Simulation summary

- ordered Ba0.5Sr0.5Si2 [I-4m2], +1.5% (001) biaxial strain: PBEsol relative change in the (001) interplanar spacing -0.518 %
- NbNaO3 [R3m]: HSE06 computed smallest valence-to-conduction band gap at the same k-point 4.790 eV; vs experimental value: NbNaO3 (Pbcm): smallest direct gap 4.45 eV (295 K, spectroscopic ellipsometry)
- Lu6AuCd [Pm-3]: RPBE DOS within ~0.2 eV of EF 1.186 states/eV per atom
- AlIn2Sb3 [I-4m2]: r2SCAN cell volume per atom 33.2 Å³ per atom